With r2SCAN, we obtain for Ho2MgTiO6 (P2_1/c) a density of 7.43 g/cc and an E_compound − E_competing phases of -4 meV/atom.

Calculations on Ca3MgTe4 (Cmmm) (carriers: holes) with HSE06 yield a smallest principal hole effective mass (HSE06) of 0.50 m0, a maximum effective mass of holes over all directions with the HSE06 hybrid functional of 0.58 m0, an assured HSE06 hole DOS effective mass of 0.61 m0, a Nv*K* for holes (HSE06) of 1.2, an assured Nv*K* for holes (HSE06) of 1.2 and a minimum same-k energy spacing between the topmost valence band and the next near the valence band maximum in HSE06 of 0.02 eV.

Calculations on Ag3PSe4 (Pmn21) with the study of doping limits (r²SCAN, against HSE06's band edges) yield an n-type doping limit below the CBM of 0.715 eV and a VBM-referenced Fermi energy at the hole-doping limit of -0.04 eV.

With an estimate of Ce³⁺'s light (r²SCAN+U ΔSCF and a learned potential's force constants, scaled to measurement), we obtain for NaGdO2 (I4_1/amd) an estimated Eem (Ce³⁺, 5d→4f) of 2.60 eV.

Calculations on the (11-1) surface of Ba2GeAs2 (P21/c) with band alignment in G0W0 (on r²SCAN's bands) (remark: about 0.4 eV more on a face of like energy) yield an IP (G0W0) of 3.61 eV and a G0W0 electron affinity of the most stable surface of 2.53 eV.

With r2SCAN, we obtain for Zr4CN3 (Cmmm) (remark: 99% if the elements aren't told apart) a surface area fraction of the dominant form on the equilibrium crystal shape of 65.4 %.

With r2SCAN, we obtain for Pd6PtCu (Fm-3m) (remark: the magnetic order is undecided) a largest site-resolved magnetic moment of 0.12 μ_B, a μ_0M_s of 0.08 T, a magnitude of the spin polarization at the Fermi level of 6 % and an energy change from FM to the most stable non-FM ordering of 0.0 meV per magnetic atom.

Calculations on Br on Se's site in Mg2CdSe3 (Cc) with a hydrogen-like model (on r²SCAN+rVV10's band mass) (remark: a hydrogen-like estimate) yield a depth of the defect donor level below the conduction band edge (DD-RSH-CAM functional) of 0.05 eV and a deepest defect level from the nearest band edge (DD-RSH-CAM) of 0.05 eV.